{"formula": "Ba2Ag4BiAs3", "sg": "P-4m2", "xc": "r2SCAN+rVV10", "bulk modulus [GPa]": 65}
{"formula": "In8NiSc2", "sg": "P4/mmm, no. 123", "xc": "r2SCAN meta-GGA", "bulk modulus [GPa]": 72}
{"formula": "iron tetraboride", "sg": "P6_3/mmc, no. 194", "xc": "r2SCAN meta-GGA", "bulk modulus [GPa]": 249, "expt.": "FeB4 (orthorhombic Pnnm): bulk modulus = 252 GPa (300 K, single crystal X-ray diffraction in diamond anvil cell)"}
{"formula": "uranium digermanide", "sg": "Cmmm, no. 65", "xc": "r2SCAN meta-GGA", "bulk modulus [GPa]": 81}